Within r²SCAN, orthorhombic NbO₈Ta₂Ti in Immm (+2% uniaxial deformation along [100]) is found to have a density of states within about 0.4 eV of the Fermi energy of 0.566 states/eV per atom, a ΔE vs. the undeformed cell of 2.818 meV/atom and a σ (uniaxial, tension positive) of 3.674 GPa.
As measured, TiO2 (anatase, I41/amd) at ambient pressure has a smallest direct gap of 3.5 eV. cubic titania in Fd3̄m (at 1.5 GPa) was studied in HSE06, where its calculated smallest valence-to-conduction band gap at the same k-point equals 4.922 eV.
Within LDA, orthorhombic Ge₃Ta₂W in Cmcm is found to have a calculated band gap E_g of 0.00 eV.
In experiments on YNbO4 (C2/c), the optical gap is 4.4 eV (at an unstated temperature, from Tauc plots of transmittance, on a single crystal). Within GW (G₀W₀@PBE), tetragonal yttrium niobate in P4̄m2 is found to have a calculated smallest valence-to-conduction band gap at the same k-point of 3.272 eV.
trigonal CrN₂Ta in P3̄m1 (cell parameters taken from TaMoN₂) was studied in PW91, where its density of states within about 0.2 eV of the Fermi energy equals 0.619 states/eV per atom, its average v_F equals 2.642 10⁵ m/s, its spin polarisation near the Fermi level equals 22.17 % and its largest single-site spin moment (m_max) equals 1.525 μ_B.
In the lab, AlN (F-43m) shows a band gap of 5.34 eV (zinc blende, indirect). cubic aluminum nitride in F4̄3m was studied in B3LYP, where its calculated band gap E_g equals 5.27 eV.
As measured, CrN (Fm-3m) has a Young's modulus of 400 GPa (298 K). As measured, CrN (Fm-3m) has a C11 of 540 GPa (film, X-ray diffraction strain analysis of a polycrystalline coating) and a Poisson's ratio of 0.22 (film). rock-salt chromium mononitride was studied in r2SCAN+rVV10 (remark: not the ground state; doubtful), where its polycrystalline shear modulus in the Voigt-Reuss-Hill approximation equals 189.2 GPa, its E_VRH equals 456.0 GPa, its second-order elastic constant C11 equals 546.9 GPa, its second-order elastic constant C12 equals 113.2 GPa, its second-order elastic constant C44 equals 172.7 GPa and its ν (Hill average) equals 0.205.
PtAu in R-3m was studied in PBEsol, where its volume equals 15.9 Å³/atom.